Computed values

WZrS2Se2 (No. 156), -0.8% (0001) biaxial strain; r2SCAN+rVV10; frequency of the lowest Γ-point optical mode (negative values denote imaginary frequencies) 21.11 cm^-1
BaZrO3 (No. 140); rVV10; volume per atom 15.2 Å^3/atom; vs experimental value: BaZrO3 (Pm-3m): volume 14.73 Å³/atom (diffraction)